Simulation summary

compound  space group  case  measured  method  remark  result
ZnMgO₂  P3m1  -  Mg0.5Zn0.5O (alloy): band gap 4.5 eV (film)  mBJ  -  computed maximum bandgap in the neighbourhood of the Fermi energy 3.488 eV; computed E_LUMO − E_HOMO 3.488 eV
GaIn₃S₆  R3  neutral native indium interstitial, 30 atoms per supercell  -  HSE  -  computed maximum bandgap in the neighbourhood of the Fermi energy 0.842 eV; computed E_LUMO − E_HOMO 0.000 eV
2H-WSe2  P63/mmc  P substituting for Se, 1 in 16  undoped WSe2 (layer-type, P63/mmc): band gap 1.2 eV  DFT-LDA  -  computed maximum bandgap in the neighbourhood of the Fermi energy 0.525 eV; computed E_LUMO − E_HOMO 0.000 eV
GaInS₂  R3m  cadmium replacing indium, 1 in every 7 substituted  -  PBE+D3(BJ)  -  computed maximum bandgap in the neighbourhood of the Fermi energy 0.705 eV; computed E_LUMO − E_HOMO 0.000 eV
spinel Al₂CdO₄  -  -  -  r2SCANh  -  computed maximum bandgap in the neighbourhood of the Fermi energy 4.090 eV; computed E_LUMO − E_HOMO 4.090 eV
Zr₃HfO₈  Pmm2  nitrogen replacing oxygen (site 6 of 6), 1 in every 16 substituted  -  GGA-PBEsol  -  computed maximum bandgap in the neighbourhood of the Fermi energy 2.642 eV; computed E_LUMO − E_HOMO 0.155 eV
Al₄GaP₂Sb₃  Cm  arsenic replacing phosphorus (site 1 of 2), 1 in every 6 substituted  -  MS2  -  computed maximum bandgap in the neighbourhood of the Fermi energy 0.658 eV; computed E_LUMO − E_HOMO 0.658 eV
MgSiO₃  C2/m  -  MgSiO3 (enstatite, Pbca): band gap 8.8 eV (300 K, normal-incidence specular reflectance)  HSE06@PBE  -  computed maximum bandgap in the neighbourhood of the Fermi energy 6.705 eV; computed E_LUMO − E_HOMO 6.705 eV
willemite-II Si3N4  I-43d  -  Si3N4 (amorphous): band gap 5.0 eV (stoichiometric)  PBE+D3(BJ)  -  computed maximum bandgap in the neighbourhood of the Fermi energy 4.115 eV; computed E_LUMO − E_HOMO 4.115 eV
Ti₂LaKO₆  Amm2  neutral titanium vacancy, 40 atoms per supercell  -  HSE  -  computed maximum bandgap in the neighbourhood of the Fermi energy 1.333 eV; computed E_LUMO − E_HOMO 0.000 eV; total spin moment ms of the cell 4 Bohr magnetons; largest local magnetic moment (spin contribution) 0.916 Bohr magnetons
Nb₄Na₂O₁₁  C2/m  copper replacing sodium, 1 in every 4 substituted  undoped Nb4Na2O11 (C2/c): band gap 3.6 eV (powder)  GGA-PBE  -  computed maximum bandgap in the neighbourhood of the Fermi energy 1.225 eV; computed E_LUMO − E_HOMO 1.225 eV
Mn₄MgO₆  P1̄  neutral native oxygen interstitial, 33 atoms per supercell  -  GGA-PBEsol  -  computed maximum bandgap in the neighbourhood of the Fermi energy 0.228 eV; computed E_LUMO − E_HOMO 0.228 eV
Ge₅Si₇  Cm  -  -  HSE  -  computed maximum bandgap in the neighbourhood of the Fermi energy 1.143 eV; computed E_LUMO − E_HOMO 1.143 eV
Al₃InO₆  R3  nitrogen replacing oxygen (3-fold site), doped with 16.7% nitrogen  -  GGA-PBE  -  computed maximum bandgap in the neighbourhood of the Fermi energy 1.722 eV; computed E_LUMO − E_HOMO 0.654 eV
Ga₂InN₃  P6₃mc  magnesium replacing gallium (site 1 of 2), 1 in every 12 substituted  -  GGA-PBE  -  computed maximum bandgap in the neighbourhood of the Fermi energy 0.653 eV; computed E_LUMO − E_HOMO 0.000 eV
cotunnite (PbCl2)  Pnma  neutral Pb vacancy, 24-atom cell  undoped PbCl2 (orthorhombic, Pnma): band gap 4.88 eV (298 K)  PW91  -  computed maximum bandgap in the neighbourhood of the Fermi energy 2.258 eV; computed E_LUMO − E_HOMO 2.258 eV
TaGaBa₂O₆  P4/mmm  -  -  GGA-PBE  -  computed maximum bandgap in the neighbourhood of the Fermi energy 1.238 eV; computed E_LUMO − E_HOMO 1.238 eV
CdZn₂Mg₃O₆  P31m  copper replacing zinc, 1 in every 6 substituted  -  HSE  doubtful  computed maximum bandgap in the neighbourhood of the Fermi energy 2.698 eV
HgCdMgTe₃  P3m1  sodium replacing magnesium, 1 in every 4 substituted  -  GGA-PBEsol  -  computed maximum bandgap in the neighbourhood of the Fermi energy 0.355 eV; computed E_LUMO − E_HOMO 0.000 eV
SrFe2P4O14  P-1  -  -  PBE0  not the ground state  computed maximum bandgap in the neighbourhood of the Fermi energy 4.501 eV; computed E_LUMO − E_HOMO 4.501 eV; largest local magnetic moment (spin contribution) 4.104 Bohr magnetons
Ga₇InSe₇S  P3m1  neutral selenium vacancy (site 1 of 7), 48 atoms per supercell  -  PBE+D3  -  computed maximum bandgap in the neighbourhood of the Fermi energy 0.434 eV; computed E_LUMO − E_HOMO 0.434 eV
SiSn  P6̄m2  -  -  PBE0  -  computed maximum bandgap in the neighbourhood of the Fermi energy 1.355 eV; computed E_LUMO − E_HOMO 1.355 eV
La2Ti2SiO9  C2/m  -  -  HSE  -  computed maximum bandgap in the neighbourhood of the Fermi energy 4.181 eV; computed E_LUMO − E_HOMO 4.181 eV
BaSrLiReO6  F-43m  W substituting for Re, 1 in 4  -  AM05  -  computed maximum bandgap in the neighbourhood of the Fermi energy 1.774 eV; computed E_LUMO − E_HOMO 0.000 eV